DFT results

As measured, unstrained MnSi (P213) has a band gap of 0 eV (a metal, no gap). B20 manganese monosilicide (under biaxial strain of +0.5% in the (001) plane) was studied in DFT-PBEsol, where its calculated band gap equals 0.00 eV.

AlPd6Au in P4/mmm, tetragonal (lattice parameters set to MgPd6Au values) was studied in rVV10, where its calculated band gap equals 0.00 eV.

Measurements on BaTiO3 (tetragonal, P4mm) find a band gap of 3.2 eV. rhombohedral BaTiO3 in R3m was studied in DFT-HSE06, where its calculated band gap equals 3.75 eV.

Within PBE+D4, a sheet of P is found to have a calculated band gap of 0.73 eV.

Within DFT-HSE06, Pb3In2O5F2 in I4/mmm, tetragonal is found to have a calculated band gap of 3.08 eV.

calcite-type zinc carbonate was studied in PBE0, where its calculated band gap equals 6.55 eV.

Li4AgBr5 in I4/mmm, tetragonal (under 0.5 GPa) was studied in DFT-PBE, where its calculated band gap equals 1.63 eV.

Experiment gives SrO (Fm-3m) a band gap of 5.7 eV. Within PBE0@PBE, SrO in P63/mmc (started as wurtzite) is found to have a calculated band gap of 4.91 eV.

In the lab, unstrained SnS (Pnma) shows a band gap of 1.08 eV (300 K, optical absorption). α-tin monosulfide (uniaxial strain ∥ [001]: +0.5%) was studied in DFT-HSE06, where its calculated band gap equals 1.25 eV.

Within DFT-PBE, BiSbTe4 in P-6m2, hexagonal is found to have a calculated band gap of 0.00 eV.

Y2ScInN4 in R3m, rhombohedral (under biaxial strain of -1.2% in the (11-20) plane) was studied in DFT-PBEsol, where its calculated band gap equals 0.74 eV.

As measured, unstrained HfSiO4 (amorphous) has a band gap of 6.0 eV. Within HSE06@PBE, zircon-type hafnium silicate (uniaxial strain ∥ [100]: +1.2%) is found to have a calculated band gap of 7.23 eV.

BaCaZr2O6 in P4/mmm, tetragonal was studied in SCAN, where its calculated band gap equals 3.80 eV.

Within HSE06@PBE, In2GaAl2Sb5 in Cm, monoclinic (under biaxial strain of -4.5% in the (001) plane) is found to have a calculated band gap of 0.71 eV.

In3AlSb2Bi2 in Cm, monoclinic was studied in DFT (LDA), where its calculated band gap equals 0.00 eV.

As measured, TiRu (B2, Pm-3m) at ambient pressure has a band gap of 0 eV (a metal, no gap). B2 TiRu in Pm-3m, cubic (under 7.5 GPa) was studied in DFT-PBEsol, where its calculated band gap equals 0.00 eV.